Simulation summary

4H-SiC in P63mc, -2.4% biaxial strain in the (0001) plane by DFT (PBE) (remark: without LO-TO splitting) → highest zone-center phonon frequency 920 cm⁻¹ [measured: unstrained SiC (3-layer polytype, F-43m): highest zone-centre phonon 795 cm⁻¹ (Raman)]
BaPbTi₂O₆ in Imm2, orthorhombic by DFT (PBE) → longest distance from Ti to its first shell of neighbours 2.016 Å